Computed values

* L12 Pd3Y (Pm-3m): r²SCAN+rVV10 enthalpy of formation -0.89 eV per atom; vs lab value: formation enthalpy -316 kJ/mol (direct synthesis calorimetry)
* NiPd2PtSi4 (Pm): LDA (remark: doubtful: it includes the strain energy of another functional's geometry) enthalpy of formation -0.64 eV per atom
* RbTi2CP (P4mm): PBEsol enthalpy of formation -0.42 eV per atom
* Co3Pd3In2Sn2 (Pmm2): r2SCAN (remark: doubtful: it includes the strain energy of another functional's geometry) enthalpy of formation -0.09 eV per atom
* Pb8CaBa7O24 (Pm-3m): PBE enthalpy of formation -1.63 eV per atom
* TiNb2N3 (P-3m1): PBE (remark: doubtful: it includes the strain energy of another functional's geometry) enthalpy of formation -1.29 eV per atom
* Mn10Ba3O17 (R-3m): PBE+U enthalpy of formation -2.22 eV per atom
* ordered In0.5Ga0.5O (Pna21): MACE-MPA-0 (machine-learned potential) (remark: doubtful: it includes the strain energy of another functional's geometry) enthalpy of formation -1.46 eV per atom
* ordered Ge0.25Si0.75O2 (P-4): PBE enthalpy of formation -2.47 eV per atom
* SnVSe4 (P2/m): r2SCAN (remark: doubtful: it includes the strain energy of another functional's geometry) enthalpy of formation -0.54 eV per atom
* In2Pd3Co3Sb2 (Pmm2): PET-OMat-S (machine-learned potential) enthalpy of formation -0.11 eV per atom
* BaZrTe3 (P63/mmc): PW91 (remark: doubtful: it includes the strain energy of another functional's geometry) enthalpy of formation -1.20 eV per atom
* TaVC2 (P-6m2): PBEsol enthalpy of formation -0.45 eV per atom
* ordered ZnSe0.75S0.25 (Pm-3m): PBE enthalpy of formation -0.41 eV per atom
* FeMnTi2 (P4/mmm): MACE-MPA-0 (machine-learned potential) enthalpy of formation -0.36 eV per atom
* Li2VF5 (C2/c): PBE+U enthalpy of formation -3.23 eV per atom
* Zr2MnO5 (Cmcm): PBE+U enthalpy of formation -3.42 eV per atom
* BaSrHf2O6 (Cmmm): MACE-MPA-0 (machine-learned potential) enthalpy of formation -3.52 eV per atom
* GeZrO4 (P-4m2): LDA (remark: doubtful: it includes the strain energy of another functional's geometry) enthalpy of formation -2.67 eV per atom
* Zr5CN4 (R-3m): revPBE (remark: doubtful: it includes the strain energy of another functional's geometry) enthalpy of formation -1.48 eV per atom
* ordered Ga0.875Al0.125As (P-4m2): rSCAN (remark: doubtful: it includes the strain energy of another functional's geometry) enthalpy of formation -0.48 eV per atom
* InNi2Sb (Fm-3m): LDA (remark: doubtful: it includes the strain energy of another functional's geometry) enthalpy of formation 0.04 eV per atom
* SnO (Cmc21): PBE+D3(BJ) enthalpy of formation -1.24 eV per atom; vs lab value: SnO (tetragonal, P4/nmm): formation enthalpy -286 kJ/mol
* Cr4CN3 (Cmmm): TPSS (remark: doubtful: it includes the strain energy of another functional's geometry) enthalpy of formation -0.26 eV per atom
* Nb2BiCuO6 (Pmm2): PBEsol enthalpy of formation -1.84 eV per atom
* Ta2W2Se5Te3 (P3m1): r2SCAN (remark: doubtful: it includes the strain energy of another functional's geometry) enthalpy of formation -0.49 eV per atom
* LaNi2P2 (I4/mmm): RPBE (remark: doubtful: it includes the strain energy of another functional's geometry) enthalpy of formation -0.93 eV per atom
* ordered RuGe0.25Si0.75 (R3): PBEsol enthalpy of formation -0.60 eV per atom
* CuMgCaS3 (P-62m): PBEsol enthalpy of formation -1.12 eV per atom
* V6ZrN7 (R-3): rev-vdW-DF2 (remark: doubtful: it includes the strain energy of another functional's geometry) enthalpy of formation -1.27 eV per atom
* HgCd2Cl6 (Immm): rSCAN (remark: doubtful: it includes the strain energy of another functional's geometry) enthalpy of formation -0.99 eV per atom
* Mg4As2S (P4/mmm): PBEsol enthalpy of formation -0.56 eV per atom